| Formula | Symmetry | System | expt. | Theory | Work function [eV] |
|---|---|---|---|---|---|
| (40-1)-oriented MnNb2Se4 surface | C2/m, No. 12 | terminated by half a plane of Se over half a plane of Mn, half a plane of Nb, half a plane of Se, half a plane of Se, half a plane of Nb, Se, half a plane of Mn, half a plane of Se and Nb | - | r2SCAN | 4.17 |
| (001)-oriented 6-manganese tetraphosphide surface | - | terminated by P over P and Mn | - | r2SCAN | 5.35 |
| (101)-oriented SrMnNiP2 surface | I-4m2, No. 119 | terminated by P over Mn | - | r2SCAN | 4.14 |
| (001)-oriented Hg3Se2S surface | Cc, No. 9 | terminated by 2 Hg over Se2S | - | r2SCAN+rVV10 | 5.33 |
| (010)-oriented B33 HfPt surface | Cmcm, No. 63 | terminated by Hf over Pt | - | r2SCAN | 4.09 |
| (001)-oriented SrMgAu2Ga surface | I-4m2, No. 119 | terminated by half a plane of Au over Sr | - | r2SCAN | 3.44 |
| (011)-oriented BaSrAg2 surface | Amm2, No. 38 | terminated by half a plane of Sr over Ba | - | r2SCAN | 2.48 |
| CoAlSi | P21/m | (010) surface, ending in CoAlSi over CoAlSi | - | r2SCAN | 4.85 |
| (10-11)-oriented Ti2AlN surface | R3m, No. 160 | terminated by Al over Ti | - | r2SCAN | 4.48 |
| (100)-oriented G-phase Ti6Co16Si7 surface | - | terminated by Ti4Si3 over 4 Co | - | r2SCAN | 3.89 |
| MnNbVSe4 | Cm | (001) surface, ending in Se over MnSe | - | r2SCAN | 5.17 |
| Sr4In2N | I41/amd | (101) surface, ending in Sr over SrN, Sr and In | - | r2SCAN | 2.43 |
| HfZr3N4 | Pm-3m | (100) surface, ending in Zr2N2 over HfZrN2 | - | r2SCAN | 2.00 |
| (10-11)-oriented Ca3BiO6 surface | R-3, No. 148 | terminated by half a plane of Bi over CaO2 | - | r2SCAN | 4.64 |
| PdIn | Pm-3m | (100) surface, ending in In over Pd | - | r2SCAN | 4.36 |
| (111)-oriented Au2HfAl surface | Fm-3m, No. 225 | terminated by Al over Au | - | r2SCAN | 4.68 |
| (110)-oriented gamma′-trinickel aluminide surface | - | terminated by half a plane of Ni over NiAl | - | r2SCAN | 4.31 |
| GdCu2O4 | C2/c | (11-1) surface, ending in O over O and 3 Cu | - | r2SCAN | 6.49 |
| (010)-oriented MnFeAl2 surface | Pmmm, No. 47 | terminated by half a plane of Al over MnFe | - | r2SCAN | 4.16 |
| (110)-oriented body-centered tetragonal indium surface | - | terminated by In over In | In (I4/mmm): work function = 4.12 eV | r2SCAN | 4.03 |
| (001)-oriented Bi3PtO7 surface | C2221, No. 20 | terminated by 2 O over BiPt | - | r2SCAN | 5.29 |
| (111)-oriented LaYCuSi3 surface | Fmmm, No. 69 | terminated by 2 Si over LaY | - | r2SCAN | 3.75 |
| (001)-oriented Ag2HgSnTe2S2 surface | Fmm2, No. 42 | terminated by half a plane of Ag over 2 Te | - | r2SCAN+rVV10 | 4.15 |
| (001)-oriented Ho2NiSn6 surface | Cmmm, No. 65 | terminated by half a plane of Ho2Sn2 over NiSn4 | - | r2SCAN | 3.41 |